DFT results

PbO (lead monoxide) in P4/nmm, No. 129 | HSE06 | theoretical least direct gap: 2.81 eV | density: 8.30 g/cm³; vs experimental value: smallest direct gap 2.84 eV (300 K, optical absorption), density 9.14 g/cm³ (litharge, printed as specific gravity)
CeCs2O3 in Cmc21, No. 36 | HSE06 | theoretical least direct gap: 4.05 eV | theoretical band gap with spin-orbit coupling: 3.92 eV
Ga3Ni8Fe in P4/mmm, No. 123 | r2SCAN | formation energy: -0.26 eV/atom
In2FeCdCu4Te8 in P-4, No. 81 | r2SCAN | density: 5.96 g/cm³ | energy above competing phases: 37 meV/atom | cohesive energy: 3.03 eV/atom | states at Fermi level: 0.25 per eV per atom
SiAs2Te4 in R-3m, No. 166 | r²SCAN+D4 | density: 6.07 g/cm³ | energy above competing phases: 124 meV/atom | states at Fermi level: 0.03 per eV per atom
Gd8V7O24 in P-1 | r²SCAN+U | volume: 11.7 Å³/atom
KV2Mo2O12As in P212121, No. 19 | r²SCAN+rVV10 | largest atomic moment: 1.41 μB | magnetisation: 0.00 T | lead of parallel spins over the best other order: -5 meV per magnetic atom
MgSnN2 (magnesium tin nitride) in Pna21, No. 33 | r²SCAN+rVV10 | bulk modulus: 135 GPa
NbNaTe2 in R3m, No. 160 | r²SCAN+rVV10 | bulk modulus: 52 GPa
Tl2CaTe2 in R-3m | r²SCAN+rVV10 | net magnetic moment: 0.00 μB/atom
Ti2Fe2NiSi in Cmcm | r2SCAN | formation energy: -0.48 eV/atom
ordered Mg0.8Zn0.2O in C2/m, No. 12 | HSE06 | theoretical band gap: 5.44 eV
TiTe2 (titanium ditelluride) in R-3m, No. 166, (0001) surface | r²SCAN+rVV10 | work function: 5.00 eV; vs experimental value: TiTe2 (1T-CdI2 type, P-3m1): work function 5.5 eV ((001) face, very-low-energy electron diffraction)
PaCu3BaSe5 in C2/m, No. 12, (101) surface | r2SCAN | surface energy: 0.28 J/m2
LaVO4 in P21/c, (021) surface | r2SCAN | surface energy: 0.66 J/m2
W5Sc2B7 in Cmcm, No. 63, (010) surface | r2SCAN | surface energy: 3.03 J/m2
SnSrF6 in R-3, No. 148 | DD-r²SCANH with spin-orbit coupling | excess of the least direct gap over the band gap by DD-r2SCANH: 0.03 eV
Nb6HfLi2O11 in P-3m1, No. 164, (02-21) surface | r2SCAN (remark: may be polar) | surface energy: 1.52 J/m2
CoPtN in P4/mmm | r2SCAN | formation energy: 0.55 eV/atom
α-magnesium pyrovanadate, (010) surface | r2SCAN | surface energy: 0.62 J/m2
MgZnO2 in R-3m | DD-r²SCANH with spin-orbit coupling | excess of the least direct gap over the band gap by DD-r2SCANH: 0.39 eV
AlOsCo6 in P-6m2, No. 187 | r2SCAN | density: 10.51 g/cm³ | energy above competing phases: 192 meV/atom | cohesive energy: 4.95 eV/atom | states at Fermi level: 0.93 per eV per atom
Ta15Ba2O32 in R-3, No. 148 | r2SCAN | shear modulus: 79 GPa | Young's modulus: 201 GPa
ScTc in Pm-3m | r2SCAN (remark: the magnetic order is undecided) | net magnetic moment: 0.00 μB/atom